r2SCAN run on CrSn2 (space group I4/mmm, tetragonal) finished: average volume per atom = 18.5 Å3/atom; vs lab value: CrSn2 (Fddd): volume = 19.68 Å³/atom (diffraction)
PBEsol+D3(BJ) run on In5P3S3 (space group Pmm2) (remark: doubtful: it includes the strain energy of another functional's geometry) finished: formation enthalpy = -0.34 eV per atom